r2SCAN run on Li2AgO2 (lithium silver oxide) (space group P-4m2, no. 115) finished: volume = 10.7 Å³ per atom
r2SCAN run on Lu2YPt2 intermetallic (space group Pnma, no. 62) finished: volume = 23.7 Å³ per atom
r2SCAN+rVV10 run on K2GeO2F2 (space group I4/mmm, no. 139) finished: volume = 13.2 Å³ per atom
r2SCAN run on PdCuAu2 intermetallic (space group P4/nmm, no. 129) finished: volume = 15.6 Å³ per atom
r2SCAN run on Ca3Y2Te6 (calcium yttrium telluride) (space group R-3m, no. 166) finished: volume = 34.1 Å³ per atom
r2SCAN+rVV10 run on LaMoSbO6 (space group P-421m) finished: volume = 15.4 Å³ per atom
HSE06 run on SrHfGeO5 (space group C2/c, no. 15) finished: volume = 14.1 Å³ per atom
PBE run on NaBiS2 (sodium bismuth sulfide) (space group R-3m, no. 166) finished: volume = 24.5 Å³ per atom
r2SCAN+U run on NaFe3Ge2O8 (space group Pmna) finished: volume = 10.7 Å³ per atom
r2SCAN+rVV10 run on Cs4Fe2S5 (cesium iron sulfide) (space group P-1, no. 2) finished: volume = 33.1 Å³ per atom
r2SCAN+rVV10 run on NaSO3F·H2O (space group P21, no. 4) finished: volume = 11.8 Å³ per atom
r2SCAN run on CaNi4P3 (calcium nickel phosphide) (space group P4/mmm, no. 123) finished: volume = 13.2 Å³ per atom
r2SCAN run on VWO4 (vanadium tungsten oxide) (space group P21212, no. 18) finished: volume = 10.6 Å³ per atom
r2SCAN run on SnCN2 (space group R-3m, no. 166) finished: volume = 16.2 Å³ per atom
PBE run on CsB2F7 (space group Fdd2) finished: volume = 21.9 Å³ per atom
r2SCAN+rVV10 run on KH3PO4F (space group P3, no. 143) finished: volume = 10.9 Å³ per atom [observed: KH3PO4F (P21/c): volume = 11.53 Å³/atom (292 K, diffraction)]